CoAg4Cu3 (space group P3m1), substitutional Pd impurity at the Ag site (next to 9 Ag and 3 Cu), 6.25% Pd doping; GGA-PBEsol; lattice parameter along the a axis 2.725 Å; lattice constant c 17.44 Å; average of the 12 shortest interatomic distances from the doping site 2.740 Å; ΔV/V (per-atom volumes) -0.430 %
ZrHf2S6 (space group P-31m); r²SCAN (remark: doubtful: it includes the strain energy of another functional's geometry); ΔH_f -1.83 eV/atom
Ca6PdSb2 (space group P-62m), substitutional P impurity at the Sb site, 1 in every 6 substituted; GGA-PBEsol; ΔE_sub 0.10 eV
AlGeTe3 (space group P-31m), sheet, 2 layers; HSE06+D3; cleavage energy E_cl 0.20 J m⁻²
MnRhP (space group Pnma); GGA-PBEsol; bulk modulus 208 GPa [experiment: MnRhP (P-62m): bulk modulus = 213.5 GPa (high-pressure X-ray diffraction)]
InMnVF6 (space group P312), neutral F interstitial, 27-atom cell; PBE0; calculated energy separation between the highest filled and lowest empty states 0.702 eV; M_tot per cell 20 Bohr magnetons; highest spin moment of any atom 4.439 Bohr magnetons
Mg2AuGaSe4 (space group I-42m), (100) surface, 5.9 Å film; HSE; calculated band-gap energy 2.51 eV
MoCu5 (space group P2/m); r²SCAN; 589 nm reflectivity 51.67 %; refractive index at a wavelength of 589 nm 3.552; 589 nm extinction coefficient 2.945; refractive index at a wavelength of 193 nm 1.522; 193 nm extinction coefficient 1.842
NbSe4 (space group P4/mcc), (100) surface, 17.6 Å thick; r²SCAN (remark: doubtful: it includes the strain energy of another functional's geometry); surface energy 0.10 J m⁻²
Bi2SSeCl2 (space group P3m1), substitutional Sb impurity at the Bi site (next to 3 Cl and 3 Se), 1 in every 8 substituted; MS1 (remark: doubtful: it includes the strain energy of another functional's geometry); ΔE_sub 0.35 eV
TaMn4Al3 (space group P4/mmm), (110) surface, 10.6 Å film; HSE; magnetic moment per atom 1.62 Bohr magnetons per atom
Si6C5Ge (space group C222), neutral Ge-on-Si antisite (3-fold site), 72-atom cell, from the pure elements; HSE (remark: doubtful: it includes the strain energy of another functional's geometry); energy of formation 0.94 eV
Ga4AsP2Bi (space group P-42m); HSEsol; calculated band-gap energy 0.51 eV
Sc6Ir5Pt (space group Cmmm); r²SCAN; D(E) averaged from about 0.4 eV below to about 0.4 eV above E_F 0.329 states/eV per atom
ZrNbB2 (space group C2), substitutional C impurity at the B site (9-fold site), 1 in every 14 substituted; HSE; ΔE_sub 1.01 eV
ZrWN (space group P4/nmm); r²SCAN; lattice parameter along the a axis 3.010 Å; lattice constant c 9.593 Å
Cu6BiAsTe8 (space group Amm2); GGA-PBEsol; D(E) averaged from about 0.4 eV below to about 0.4 eV above E_F 0.480 states/eV per atom; formation energy referenced to the I-42m phases of Cu3AsTe4 and Cu3BiTe4 5.743 meV/atom
Ca3InN3 (space group Cmcm), (001) surface, 10.0 Å thick; HISS; calculated band-gap energy 1.54 eV
Pb3S2Br2 (space group C2/m), (110) surface, 8.0 Å thick; HSE; ionisation energy 6.10 eV
Fe5Co3 (space group R-3m), substitutional Mn impurity at the Fe site (next to 8 Fe), 1 in every 20 substituted; r²SCAN; D(E) averaged from about 0.4 eV below to about 0.4 eV above E_F 0.371 states/eV per atom; spin polarization near the Fermi level -24.94 %; M_tot per cell 77.62 Bohr magnetons; highest spin moment of any atom 3.262 Bohr magnetons
Sc5Ag4In (space group P4/mmm), (110) surface, 7.2 Å thick; DFT-LDA; D(E) averaged from about 0.2 eV below to about 0.2 eV above E_F 1.188 states/eV per atom
VMo2C2 (space group R-3m), (11-20) surface, 10.3 Å thick; GGA-PBEsol; surface energy 3.27 J m⁻²
Nb2Pd9Sb (space group P4/mmm), neutral vacancy on the Nb sublattice, supercell of 24 atoms; MS-PBEl; D(E) averaged from about 0.4 eV below to about 0.4 eV above E_F 0.458 states/eV per atom
LaAlTe2 (space group Pm), substitutional P impurity at the Te site (next to 1 Al), 1 in every 12 substituted; SG4; ΔE_sub 0.62 eV